GaAlSb2 (P-4m2), -1.2% biaxial strain in the (001) plane
functional: PBE+D3
average volume per atom: 29.5 Å³/atom

tetragonal BaO2, at 7.5 GPa
functional: PET-OMat-S+D3(BJ) (machine-learned potential)
average volume per atom: 15.5 Å³/atom
lab value: BaO2 (I4/mmm) at ambient pressure: volume 16.33 Å³/atom (diffraction)